Relaxed structures from a DFT study of γ-InSe (R3m) with P on 3.12% of the Se sites (5.3×10²⁰ cm⁻³); bulk layered crystal, periodic array of neutral dopants, site beside 3 In (in its layer's lower half, along z), at the undoped r2SCAN+rVV10 lattice

They can include metastable forms, forms that only their symmetry keeps from distorting, and reference structures, such as a clean host or a free molecule. Many lattices were held, and may come from another functional.

A doped cell (32 In, 1 P and 31 Se atoms), relaxed in r2SCAN+rVV10 on the undoped crystal's lattice:
64
Lattice="-8.0384 4.641 8.4174 -8.0384 -4.641 -8.4174 0 -9.2819 8.4174" pbc="T T T"
In -8.042 -4.643 -5.675
Se -8.04 -11.602 -1.315
Se -10.064 -8.114 -1.265
Se -6.029 -8.118 -1.311
Se -12.059 -4.659 -1.265
Se -8.036 -4.64 -1.303
Se -4.021 -4.64 -1.303
Se -14.067 -1.162 -1.315
Se -10.044 -1.162 -1.311
Se -6.029 -1.163 -1.303
Se -2.013 -1.162 -1.311
In -8.035 -6.96 -0.034
In -10.045 -3.478 -0.034
In -6.029 -3.481 -0.034
In -12.047 -6.955 0.076
In -6.029 -10.438 2.742
In -12.054 -0.002 2.742
In -10.05 -10.441 2.773
In -8.038 -6.956 2.755
In -4.019 -6.956 2.755
In -14.067 -3.483 2.773
In -10.043 -3.483 2.755
In -6.029 -3.481 2.758
In -2.014 -3.483 2.755
In -8.034 -0.003 2.755
In -4.024 -0.003 2.755
In -12.158 -7.019 2.89
Se -8.027 -11.609 4.012
Se -10.019 -8.123 4.033
Se -6.029 -8.123 4.018
Se -12.044 -4.616 4.033
Se -8.034 -4.638 4.03
Se -4.024 -4.638 4.03
Se -10.05 -1.159 4.018
Se -6.029 -1.165 4.03
Se -2.008 -1.159 4.018
Se -14.067 -1.147 4.012
Se -12.056 -6.961 7.102
Se -8.023 -6.951 7.152
Se -4.034 -6.951 7.152
Se -10.032 -3.473 7.152
Se -6.029 -3.481 7.227
Se -8.037 -0.018 7.152
In -12.056 -9.283 8.367
In -8.039 -9.286 8.384
In -4.018 -9.286 8.384
In -14.067 -5.8 8.367
In -10.053 -5.804 8.395
In -2.005 -5.804 8.395
In -12.061 -2.319 8.384
In -10.051 1.163 8.384
In -6.029 1.166 8.395
In -6.029 -5.813 8.494
In -8.049 -2.314 8.494
In -10.046 -5.8 11.19
In -6.029 -5.685 11.307
In -7.938 -2.378 11.307
Se -12.069 -6.968 12.43
Se -8.053 -6.986 12.451
Se -4.004 -6.986 12.451
Se -10.076 -3.482 12.451
P -6.029 -3.481 12.515
Se -8.052 0.025 12.451
In -8.039 -4.642 16.784

A doped cell (32 In, 1 P and 31 Se atoms), relaxed in r2SCAN+rVV10 on the undoped crystal's lattice:
64
Lattice="-8.0384 4.641 8.4174 -8.0384 -4.641 -8.4174 0 -9.2819 8.4174" pbc="T T T"
In -8.043 -4.643 -5.669
Se -8.063 -11.603 -1.29
Se -10.05 -8.12 -1.267
Se -6.042 -8.104 -1.285
Se -12.056 -4.653 -1.263
Se -8.039 -4.648 -1.278
Se -4.017 -4.635 -1.301
Se -14.078 -1.192 -1.288
Se -10.031 -1.192 -1.286
Se -6.019 -1.168 -1.297
Se -2.018 -1.168 -1.3
In -12.054 -6.967 0.009
In -8.035 -6.965 -0.003
In -10.045 -3.487 -0.004
In -6.025 -3.484 -0.026
In -6.041 -10.437 2.664
In -4.021 -6.957 2.749
In -12.061 -0.016 2.669
In -10.049 -10.44 2.785
In -12.058 -6.961 2.803
In -8.039 -6.964 2.787
In -14.067 -3.485 2.784
In -10.051 -3.484 2.785
In -6.028 -3.483 2.765
In -2.01 -3.479 2.764
In -8.034 -0.003 2.753
In -4.021 0.001 2.765
Se -8.018 -11.601 4.007
Se -6.019 -8.144 4.009
Se -8.033 -4.639 4.048
Se -4.017 -4.643 4.033
Se -6.028 -1.162 4.034
Se -2.011 -1.158 4.032
Se -14.059 -1.147 4.009
Se -10.06 -1.144 4.01
Se -10.048 -8.121 4.067
Se -12.059 -4.643 4.066
P -12.056 -6.973 7.067
Se -8.007 -6.963 7.132
Se -4.016 -6.958 7.139
Se -10.03 -3.466 7.131
Se -8.035 -0.008 7.139
Se -6.022 -3.479 7.153
In -12.054 -9.177 8.273
In -13.961 -5.866 8.271
In -10.148 -5.869 8.272
In -8.035 -9.287 8.379
In -4.017 -9.283 8.391
In -6.025 -5.802 8.415
In -2.006 -5.802 8.412
In -12.054 -2.322 8.375
In -8.039 -2.325 8.415
In -10.048 1.159 8.389
In -6.029 1.154 8.412
In -10.038 -5.797 11.084
In -6.031 -5.799 11.205
In -8.038 -2.326 11.205
Se -12.059 -6.963 12.349
Se -8.061 -6.96 12.43
Se -10.06 -3.501 12.427
Se -4.02 -6.966 12.465
Se -6.028 -3.479 12.487
Se -8.046 0 12.464
In -8.037 -4.647 16.791
